With r2SCAN, we obtain for ordered YSc0.5Ga0.5N2 (C2) a hole mass (harmonic mean over directions) of 0.381 m_e and an energy relative to the Pmm2 order of 21.17 meV/atom.
Calculations on Ba2AgAuTe2F2 (P-4m2) with HLE16 yield a hole mass (harmonic mean over directions) of 0.773 m_e.
Calculations on CsRb2IrO4 (I-4m2) with SCAN+rVV10 (remark: doubtful) yield a hole mass (harmonic mean over directions) of 5.342 m_e.
Calculations on ordered MoSe0.25Te1.75 (P3m1) (-3.6% biaxial strain in the (0001) plane, other dimensions held) with r2SCAN+rVV10 (remark: doubtful: two programs disagree under rev-vdW-DF2) yield a hole mass (harmonic mean over directions) of 0.957 m_e.
Calculations on LaAlSiO (P6_3mc) (at 5 GPa) with PBEsol yield a hole mass (harmonic mean over directions) of 0.830 m_e.
With HSEsol, we obtain for C10H8Br2F2N2Pd (P-1) (at 0.5 GPa) (remark: doubtful) a hole mass (harmonic mean over directions) of 1.886 m_e.
With PBEsol, we obtain for coesite (SiO2) (C2/c) (-1% biaxial strain in the (100) plane) a hole mass (harmonic mean over directions) of 3.297 m_e, a median energy of the optical transitions of 12.84 eV, an energy relative to the unstrained cell of 1.730 meV/atom and a mean in-plane stress, positive in tension of -2.012 GPa.
Calculations on wurtzite ZnS (P63mc) (+3% biaxial strain in the (11-20) plane) with AM05 yield a hole mass (harmonic mean over directions) of 0.435 m_e, an energy relative to the unstrained cell of 14.34 meV/atom and a mean in-plane stress, positive in tension of 4.037 GPa. In experiments on unstrained ZnS (P63mc), the hole mass is 0.49 m_e (in the basal plane, top).
With PBEsol, we obtain for Pb6CdTe7 (I4/mmm) a hole mass (harmonic mean over directions) of 0.169 m_e.
Calculations on TlSr2BiO5 (Immm) with LAK yield a hole mass (harmonic mean over directions) of 1.179 m_e.
With LDA, we obtain for ordered In0.75Ga0.25Se0.75S0.25 (Cm) a hole mass (harmonic mean over directions) of 0.203 m_e.
Calculations on Mg2CuGaSe4 (Aem2) with AK13 (remark: doubtful) yield a hole mass (harmonic mean over directions) of 1.315 m_e.
Calculations on Cu4Al2InBS8 (C2) (+1% biaxial strain in the (001) plane, other dimensions held) with TM yield a hole mass (harmonic mean over directions) of 0.888 m_e.
With BEEF-vdW, we obtain for AgMnZnAsTe4 (I-4) a hole mass (harmonic mean over directions) of 0.689 m_e and a largest spin moment on one atom of 4.202 μB.
With OFR2, we obtain for AgNCO (R3m) (on the lattice of NaNCO) a hole mass (harmonic mean over directions) of 1.070 m_e.
Calculations on SnBiTe3 (R-3) with r2SCAN+D3(BJ) yield a hole mass (harmonic mean over directions) of 0.399 m_e.